Calculated properties

* LuAuO2 in R-3m: HSE06 hybrid DFT theoretical band gap 3.5 eV
* FeO2 (iron dioxide) in R-3: r2SCAN+U volume 9 Å³/atom; vs lab value: FeO2 (P1): volume = 14.21 Å³/atom (diffraction)
* NaCrAs in P4/nmm: r2SCAN meta-GGA density 4.22 g/cm³, cohesive energy 2.92 eV/atom, states at Fermi level 0.53 per eV per atom
* YPd2Si2 in P4/nmm: r2SCAN meta-GGA density 6.96 g/cm³, cohesive energy 5.25 eV/atom, states at Fermi level 0.41 per eV per atom
* Li2Ta2CN2 in R-3m: r2SCAN meta-GGA net magnetic moment 0.0 μB/atom
* Li4VO4F in Cc: r2SCAN meta-GGA formation energy -2.7 eV/atom
* LaCuCdAs2 in P3m1: r2SCAN+rVV10 formation energy -0.8 eV/atom
* V2FeB2H in P4/mbm: r2SCAN meta-GGA largest atomic moment 1.50 μB, magnetisation 0.00 T, size of the spin polarisation at Fermi level 0.0 %, lead of parallel spins over the best other order -1.7 meV per magnetic atom
* Rb3Cu2Cl7 in Ccce: r2SCAN+rVV10 largest atomic moment 0.50 μB, magnetisation 0.00 T, lead of parallel spins over the best other order -77 meV per magnetic atom
* Y2ZnGe in Pmc2_1: r2SCAN meta-GGA volume 23 Å³/atom
* Li2PtBr6 in P-31m: HSE06+D3 net magnetic moment 0.0 μB/atom
* OsHg in P4/mmm, ISPIN = 1: r2SCAN meta-GGA formation energy 1.2 eV/atom
* CsZnFeF6 in Imma: a study of an altermagnet's splitting in HSE06 (with r2SCAN+U's k-mesh correction) mean altermagnetic splitting in HSE06 0.081 eV
* Sr2Mn2BiAs3 in Pmmn: r2SCAN meta-GGA density 5.96 g/cm³, energy above competing phases 19 meV/atom, cohesive energy 3.50 eV/atom
* ThOTe (thorium oxytelluride) in R-3m: r2SCAN+rVV10 formation energy -2.7 eV/atom
* MnFeSiO4 in Cmc2_1: r2SCAN+U formation energy -2.3 eV/atom
* CsV2As2 in I4/mmm, ISPIN = 1: r2SCAN+rVV10 formation energy -0.5 eV/atom
* YbGa2 in Imma: r2SCAN meta-GGA density 8.64 g/cm³, energy above competing phases 33 meV/atom, cohesive energy 3.20 eV/atom, states at Fermi level 0.51 per eV per atom
* CuPS3 in C222_1: HSEsol volume 19 Å³/atom
* NaMnTiI6 in P312: r2SCAN+U+rVV10 density 4.62 g/cm³, energy above competing phases 33 meV/atom
* CuCr4VS8 in Cm: r2SCAN meta-GGA density 4.03 g/cm³, cohesive energy 4.29 eV/atom
* K2NaAs in F-43m: HSE06 hybrid DFT theoretical least direct gap 1.23 eV
* Na(HF)2F·H2O in C2/m: r2SCAN+rVV10 volume 11 Å³/atom
* NaCrSiO4 in Imma: r2SCAN+U formation energy -2.5 eV/atom
* RbBr7 in R-3m: r2SCAN+rVV10 formation energy -0.5 eV/atom
* cubic Rb3Bi: r2SCAN meta-GGA density 4.24 g/cm³, energy above competing phases 13 meV/atom, cohesive energy 1.59 eV/atom; vs lab value: density = 4.27 g/cm³ (cubic, X-ray density)
* ZrPd3Si3 in Cmcm: GGA-PBE volume 15 Å³/atom; vs lab value: volume = 14.91 Å³/atom (295 K, diffraction)
* Ag2CdFe2S5 in Cmc2_1: r2SCAN meta-GGA net magnetic moment 0.0 μB/atom
* Na3NbO4 (sodium orthoniobate) in P2/c, ISPIN = 1: r2SCAN meta-GGA theoretical band gap 4.5 eV
* ThAs2O7 in P6_3/mmc: GGA-PBE volume 22 Å³/atom
* RbCoO2 in I-42d, double counting: following, kelvin: 600: PBEsol+DMFT at 600 K magnetic ions' share of the states at the poorer edge of the gap by DMFT, taken as 0 if there is no gap or a wide band sets it 81 %
* LiBe2(BO3)Cl2 in R3: r2SCAN+rVV10 volume 15 Å³/atom